DFT results

Formula, Symmetry, Theory, Volume per atom [Å³/atom], experiment
Y₅PdIn₄, P4/mmm, PET-OMAD-S (machine-learned potential), 24, -
Hf₄Zr₂FeAs₂, Amm2, DFT (r2SCAN), 19, -
Cs₂Na₂LiBr₅, C2/m, hybrid DFT (HSE06), 34, -
Pb₂SeTe, I4₁/amd, LAK, 34, -
Sc₂Fe₃Si, P6₃/mmc, DFT (PBEsol), 14, -
PdCu₃, I4/mmm, PET-OMat-S (machine-learned potential), 13, PdCu3 (P4/mmm): volume = 12.50 Å³/atom (diffraction)
Ir₂Te₃, Pbcn, DFT (r2SCAN), 22, -
Sc4TaP3N2, Imm2, MACE-MPA-0 (machine-learned potential), 15, -